Simulation summary

[DFT-r2SCAN] Ca3Be2Ge4 [C2/m]: average volume per atom = 20 A^3/atom
[DFT-r2SCAN] Th₂AsON [P3m1]: average volume per atom = 20 A^3/atom
[DFT-r2SCAN] Ho2Ge2O7 [Fd-3m]: average volume per atom = 11 A^3/atom
[DFT-r2SCAN] ScHf₃Zr₂ [P6mm]: average volume per atom = 22 A^3/atom
[DFT-HSE06] Ag₂InGaO₄ [P-3m1]: average volume per atom = 13 A^3/atom
[r2SCAN+rVV10] CuSn₂Sb₃ [P3m1]: average volume per atom = 28 A^3/atom
[DFT-r2SCAN] Mn₃Co₄Ge [I4/mmm]: average volume per atom = 11 A^3/atom
[DFT-HSE06] Bi3SbO7 [P-1]: average volume per atom = 15 A^3/atom; vs observed: volume 14.88 Å³/atom (diffraction)